Computed values

Task: estimate the DFT-PBEsol result for Li11Co2 (I-43m, No. 217) (remark: not the ground state).
Answer: density of states N(E) averaged over approximately EF ± 0.4 eV 0.766 states/eV per atom, spin polarization near EF -51.97 % and maximum local spin moment 1.061 Bohr magnetons

Task: estimate the DFT (LDA) result for beta-zirconium (Im-3m, No. 229).
Answer: atomic volume 21.3 Å³/atom
As measured, it has a volume of 23.72 Å³/atom (diffraction).

Q: What does DFT-PBEsol give for PbTaS2 (P63/mmc, No. 194) ((0001) biaxial strain, ε = -2.4%)?
A: The density of states N(E) averaged over approximately EF ± 0.2 eV is 0.351 states/eV per atom.

Task: estimate the CHGNet 0.3.0 (machine-learned potential) result for CuPt (P3m1, No. 156) ((0001) biaxial strain, ε = +0.75%).
Answer: elastic strain energy 1.173 meV per atom and mean biaxial stress (tension positive) 1.751 GPa

Task: estimate the PET-MAD-S 1.6+D3(BJ) (machine-learned potential) result for rock-salt caesium chloride (Fm-3m, No. 225) (3 GPa) (remark: without LO-TO splitting).
Answer: highest-frequency Γ mode without LO–TO splitting 145 cm^-1
Experiment gives CsCl (Pm-3m) a highest zone-centre phonon of 101 cm⁻¹ (film, far-infrared transmission).

Q: What does DFT-PBEsol give for NbTaHf2C4 (C2/m, No. 12) ((001) biaxial strain, ε = -3%)?
A: The atomic volume is 11.0 Å³/atom.

Q: What does DFT-PBEsol give for MnGeN2 (manganese germanium nitride) (P3m1, No. 156) (+2% biaxial strain in (0001), no Poisson relaxation) (remark: not the ground state)?
A: The density of states N(E) averaged over approximately EF ± 0.2 eV is 0.628 states/eV per atom, the ⟨vF⟩ is 2.576 10⁵ m/s, the spin polarization near EF is -0.43 % and the maximum local spin moment is 2.723 Bohr magnetons.
In the lab, unstrained MnGeN2 (Pna21) shows an ordered moment of 3.5 μB (for Mn, 298 K).

Q: What does MACE-MPA-0 (machine-learned potential) give for AlZnPdLu (F-43m, No. 216)?
A: The Hill shear modulus is 13.78 GPa, the polycrystalline Young's modulus (Hill) is 39.59 GPa, the elastic stiffness constant C11 is 120.4 GPa, the elastic stiffness constant C12 is 94.95 GPa, the elastic stiffness constant C44 is 14.55 GPa and the Poisson's ratio νH in the Hill approximation is 0.436.